Calculations on Ti4ZnGeC2 in P-6m2 (+1% biaxial strain in the (10-10) plane) with PBE yield a V/N of 13.9 Å3/atom.
With PET-OMat-S (machine-learned potential), we obtain for Pd<sub>4</sub>Au<sub>3</sub>Ag<sub>2</sub>In<sub>3</sub> in #164 (at 6 GPa) a V/N of 17.0 Å3/atom.
With r2SCAN, we obtain for SnSiO<sub>4</sub> in #47 (at 10 GPa) a unit cell dimension a of 2.925 Å, a unit-cell parameter b of 6.256 Å, a cell parameter along the c axis of 6.366 Å, a volumetric mass density of 6.009 g/cm^3, a mean nearest-neighbour distance of 1.850 Å and a shortest bond length from Si to its first coordination sphere of 1.740 Å.
Calculations on Pd<sub>3</sub>Ni<sub>3</sub>Mn<sub>2</sub>N<sub>2</sub> in #99 with PBE yield a unit cell dimension a of 4.005 Å, a cell parameter along the c axis of 7.909 Å, a volumetric mass density of 8.290 g/cm^3, a mean nearest-neighbour distance of 2.103 Å, a shortest bond length from N to its first coordination sphere of 1.832 Å and a longest N bond length in the first coordination shell of 2.142 Å.
With MACE-MPA-0+D3(BJ) (machine-learned potential), we obtain for body-centered tetragonal C an arithmetic mean of the Voigt and Reuss shear moduli of 355.6 GPa, an E<sub>Hill</sub> of 834.1 GPa, an elastic modulus C<sub>11</sub> of 991.2 GPa, an elastic modulus C<sub>12</sub> of 160.6 GPa, an elastic modulus C<sub>13</sub> of 89.12 GPa and an elastic modulus C<sub>33</sub> of 1167 GPa. Measurements on C (diamond, Fd-3m) find a shear modulus of 535.7 GPa (298 K, isotropic average) and a Young's modulus of 1000 GPa.
Calculations on VTaC<sub>2</sub> in #123 with PBE yield a Debye temperature from elastic constants of 689.4 K.
Calculations on Co<sub>3</sub>Fe<sub>2</sub>Ni in #25 with PBEsol yield a magnetization M of 1.74 Bohr magnetons per atom.
With SevenNet-0 (machine-learned potential), we obtain for Pb<sub>2</sub>SnTiO<sub>6</sub> in #123 a V/N of 13.3 Å3/atom.
Calculations on TaMo in R-3m with rev-vdW-DF2 yield a V/N of 16.7 Å3/atom.
With PBE, we obtain for SnSi<sub>2</sub>CGe<sub>2</sub> in #44 (-1.2% biaxial strain in the (001) plane) a density of states within about 0.2 eV of the Fermi energy of 0.230 states/eV per atom.
With PBE+D3(BJ), we obtain for Sn2SSe3 in P-3m1 (+2% uniaxial strain along [1-100], other dimensions held) a directionally averaged hole effective mass (harmonic mean) of 0.593 m_0, a strain energy per atom of 3.150 meV atom⁻¹ and a σ<sub>uniaxial</sub> (tensile > 0) of 2.035 GPa.
With PBE+D3+U, we obtain for SnZnO2 in P4mm (at 1 GPa) an electron band mass of 0.48 m_0.
Calculations on Ta<sub>2</sub>NbW<sub>2</sub>C<sub>5</sub> in #12 (-0.75% uniaxial strain along [001]) with PBEsol yield a density of states within about 0.2 eV of the Fermi energy of 0.391 states/eV per atom, a strain energy per atom of 0.881 meV atom⁻¹ and a σ<sub>uniaxial</sub> (tensile > 0) of -3.173 GPa.
Calculations on Sr<sub>4</sub>ScNbSe<sub>8</sub> in #12 with PBE yield a V/N of 29.4 Å3/atom.
Calculations on fluorite-type PtGa<sub>2</sub> in #225 with PBEsol (remark: doubtful) yield a volumetric mass density of 10.71 g/cm^3.
With PBE, we obtain for ScGa<sub>3</sub>O<sub>6</sub> in #146 a calculated lowest direct band-gap energy E<sub>dir</sub> of 3.156 eV.
Calculations on a 2D sheet of ZrS<sub>2</sub> (-1.5% biaxial strain in its plane) with PBEsol yield an E<sub>vac</sub> − E<sub>VBM</sub> of 6.25 eV.
Calculations on AuCu3-type ScIn<sub>3</sub> in #221 with LDA yield a ν<sub>H</sub> of 0.315, a polycrystalline longitudinal sound velocity of 3.917 km/s, a polycrystalline transverse sound velocity of 2.037 km/s and a Debye temperature from elastic constants of 244.8 K.
With PET-OMat-S (machine-learned potential), we obtain for Pt<sub>2</sub>PdRuSi<sub>4</sub> in #6 an arithmetic mean of the Voigt and Reuss shear moduli of 75.32 GPa and an E<sub>Hill</sub> of 197.8 GPa.
With Stillinger-Weber (force field), we obtain for Cd<sub>3</sub>Zn<sub>5</sub>S<sub>8</sub> in #156 an elastic modulus C<sub>44</sub> of 28.60 GPa.
Calculations on CdHgV<sub>2</sub>O<sub>7</sub> in #46 with PBE+U yield a ΔH<sub>f</sub> of -1.87 eV atom⁻¹.
With PBE, we obtain for Cd<sub>5</sub>HgS<sub>2</sub>Se<sub>4</sub> in #156 (+0.8% biaxial strain in the (0001) plane) a strain energy per atom of 0.880 meV atom⁻¹ and an average in-plane normal stress (+ tensile, − compressive) of 0.628 GPa.
Calculations on Fe<sub>5</sub>Pt<sub>3</sub>Ni<sub>2</sub> in #123 (-4.5% biaxial strain in the (100) plane) with PBEsol yield a cell parameter along the c axis of 17.14 Å, a volumetric mass density of 13.78 g/cm^3, a mean nearest-neighbour distance of 2.465 Å, a shortest bond length from Ni to its first coordination sphere of 2.410 Å, a longest Ni bond length in the first coordination shell of 2.746 Å and an out-of-plane strain normal to (100) of 4.377 %.
Calculations on SnO<sub>2</sub> in #70 with HSE06@PBE yield a calculated lowest direct band-gap energy E<sub>dir</sub> of 3.720 eV. Experimentally, SnO2 (rutile, P42/mnm) has a band gap of 3.8 eV (powder, UV-vis-NIR diffuse reflectance).
With optB88-vdW, we obtain for rock-salt InN in Fm-3m a V/N of 13.3 Å3/atom. Experiment gives InN (P63mc) a volume of 15.39 Å³/atom (diffraction).
With PBEsol, we obtain for spinel Y<sub>2</sub>CdS<sub>4</sub> (+3% biaxial strain in the (001) plane) (remark: without LO-TO splitting) a highest optical phonon frequency at Γ of 320 cm⁻¹.
Calculations on Li<sub>2</sub>PdH<sub>4</sub> in #139 with PBE yield a lowest zone-center optical phonon frequency (negative if imaginary) of 203.5 cm⁻¹ and a mean electronic dielectric constant ε<sub>∞</sub> of 4.794.
Calculations on Mn<sub>3</sub>Al<sub>2</sub>O<sub>6</sub> in #8 with r2SCAN yield a magnetization M of 0.00 Bohr magnetons per atom.
With PBEsol, we obtain for HfTaNb<sub>2</sub>N<sub>4</sub> in #156 (P3m1 order with 10% unlike pairs) (remark: doubtful: it includes the strain energy of another functional's geometry) a ΔH<sub>f</sub> of -1.68 eV atom⁻¹.
Calculations on Cu<sub>5</sub>AuSn<sub>2</sub> in #38 with PBEsol yield a V/N of 14.8 Å3/atom.
Calculations on Ag<sub>5</sub>CuSn<sub>2</sub> in #6 with PBEsol yield a V/N of 17.5 Å3/atom.
With PBEsol, we obtain for CdIn<sub>2</sub>SnO<sub>6</sub> in #187 a V/N of 13.7 Å3/atom.